Simulation summary

According to PBEsol, CrWN2 (P-3m1) has a V/N of 9.0 A^3/atom.
According to PBE+D3(BJ), the S_Se defect in CdI2-type tin diselenide (1/18 substitution) has a theoretical maximum bandgap in the neighbourhood of the Fermi energy of 0.364 eV and a theoretical energy of the lowest unoccupied state relative to the highest occupied state of 0.364 eV. In experiments on undoped SnSe2 (1T layered hexagonal (trigonal), P-3m1), the band gap is 1.0 eV (optical absorption).
According to PBEsol, Mo substituting for In (site 2 of 3) in In3GaO6 (R3) (1 in 12) has an energy of substitution of 0.90 eV.
According to PBE, a (010)-oriented surface of ordered Zr0.5Ti0.5O2 (Pc) (d_slab = 9.9 Å) has an EA of 4.08 eV.
According to PBEsol, the S_Se defect (site 4 of 4) in ordered Hf0.5Zr0.5Se2 (P-3m1) (1/24 substitution) has a theoretical energy of the lowest unoccupied state relative to the highest occupied state of 0.060 eV.
According to PBE, a freestanding sheet of zirconium triselenide (P2_1/m) (1L) (remark: doubtful: it includes the strain energy of another functional's geometry) has a formation energy of -1.06 eV/atom.
At the PBEsol level, a (110)-oriented surface of TiNbGe4 (F222) (d_slab = 8.6 Å) shows a vacuum work function of 4.15 eV.
At the PBE+D3(BJ) level, the Cl_S defect in HfSnSSe3 (P3m1) (1/4 substitution) shows a theoretical energy of the lowest unoccupied state relative to the highest occupied state of 0.000 eV.
At the PBEsol level, the Zn_Ga defect in InGaO3 (R3c) (x_Zn = 12.5%) shows an a of 5.270 Å, a unit cell dimension c of 13.85 Å, an average bond length at the dopant site (6 nearest neighbors) of 2.095 Å and an atomic volume change ΔΩ/Ω_0 of 0.694 %.
According to HSE06, the Bi_S defect (next to 3 W) in ordered W0.5Mo0.5SSe (P3m1) (+1.5% (0001) epitaxial strain, dopant fraction 1/8) (remark: doubtful: the moment doesn't fit the electron count, so bands are partly filled on this k-mesh) has a theoretical maximum bandgap in the neighbourhood of the Fermi energy of 0.654 eV, a theoretical energy of the lowest unoccupied state relative to the highest occupied state of 0.000 eV, a total magnetization of the cell of 0.500 μ_B and a largest atomic spin magnetic moment of 0.108 μ_B. In the lab, W0.5Mo0.5SSe (alloy, P63/mmc) shows an optical gap of 1.74 eV (nanostructure, UV-Vis absorbance).
According to SevenNet-l3i5 (machine-learned potential), ordered Mo0.5W0.5O2Cl2 (Pm) (remark: doubtful: it includes the strain energy of another functional's geometry) has a ΔE_mix vs. Pmc21 WO2Cl2 and Pmc21 MoO2Cl2 of 4.158 meV atom⁻¹.
According to PBEsol, a (111)-oriented film of iron (approximately 10 Å thick, with Ru on the outermost Fe sites) (remark: doubtful) has a net magnetization of 0.22 μ_B/atom.
According to PBE+D3, a freestanding sheet of Sb2OTe2 (C2/m) (number of layers: 2) has a conduction-band effective mass of 1.54 m_0.
According to PBE, a (11-20)-oriented surface of TiCuAl3 (P3m1) (d_slab = 8.3 Å) has a D(E) averaged from about 0.2 eV below to about 0.2 eV above E_F of 0.702 states/eV per atom.
According to PBE, Ni2AuSn (Fm-3m) has a D(E) averaged from about 0.2 eV below to about 0.2 eV above E_F of 0.519 states/eV per atom and an average band velocity magnitude at E_F of 6.783 10⁵ m/s.
At the optB88-vdW level, the (0001) surface of Co3Si (P63/mmc) (5.9 Å film) shows a theoretical VBM–CBM gap of 0.00 eV. In the lab, bulk Co3Si (phase not stated) shows a band gap of 0 eV (metallic, no gap).
At the PBEsol+D3(BJ) level, the neutral V_Hg defect (site 3 of 4) in ordered Hg0.8Zn0.2Te (Cm) (30-atom host supercell, chemical potentials taken from the elemental phases) (remark: doubtful: it includes the strain energy of another functional's geometry) shows a defect formation energy of 2.07 eV.
According to PBEsol, TaNbC (P3m1) has a formation energy of -0.61 eV/atom.
At the PBEsol level, a (100)-oriented film of TiNiSi2 (ca. 8 Å thick, in the ordered crystal's own setting, outermost Ti sites occupied by Nb) shows an average distance from each atom to its closest neighbor of 2.381 Å, a distance between the outermost atomic planes of 6.042 Å and a nearest-neighbour distance from a substitution site to the rest of the slab of 2.481 Å.
At the PBEsol level, a (010)-oriented surface of Si4C3Ge (Cm) (d_slab = 6.4 Å) shows a theoretical VBM–CBM gap of 0.64 eV.
According to PW91, ordered Al0.5In0.5P0.5As0.5 (Cm) has a theoretical VBM–CBM gap of 1.02 eV.
According to BLYP, the (010) surface of NiCuAl2 (Cm) (7.3 Å film) (remark: doubtful: it includes the strain energy of another functional's geometry) has a specific surface energy of 1.22 J m⁻².
At the PBE level, a (110)-oriented surface of carbon (Fd-3m) (8.8 Å layer with hydrogen surface passivation) shows an excess energy per unit surface area vs. the bulk and free H2 molecules of -0.806 J m⁻².
According to PBE+D3(BJ), a freestanding sheet of InSbSeTe2 (R3m) (number of layers: 2) (remark: doubtful) has a VBM depth below vacuum of 4.61 eV.
According to r2SCAN+rVV10, ordered PtS0.5Te1.5 (P3m1) has a theoretical VBM–CBM gap of 0.00 eV.
At the PBE level, a (0001)-oriented surface of hcp magnesium (d_slab = 15.5 Å) shows a D(E) averaged from about 0.2 eV below to about 0.2 eV above E_F of 0.420 states/eV per atom.
According to WC, NbVN2 (P3m1) (remark: doubtful: it includes the strain energy of another functional's geometry) has a formation energy of -1.13 eV/atom.
According to LDA, the (100) surface of IrNiGe2 (Pmn21) (5.4 Å film) has a D(E) averaged from about 0.2 eV below to about 0.2 eV above E_F of 0.508 states/eV per atom.
At the HSE06@PBE level, a freestanding sheet of gallium(II) sulfide shows a theoretical VBM–CBM gap of 3.34 eV.
According to WC, a (001)-oriented surface of cadmium antimonide (Pbca) (d_slab = 17.1 Å) has a VBM depth below vacuum of 4.39 eV.
According to PBEsol, a (100)-oriented surface of ordered In0.75Ga0.25Te0.5Se0.5 (C2) (d_slab = 8.2 Å) has an EA of 4.51 eV.
At the HSE06@PBE level, a (11-20)-oriented surface of Cs2PtC2 (P-3m1) (d_slab = 11.5 Å) shows a VBM depth below vacuum of 2.58 eV.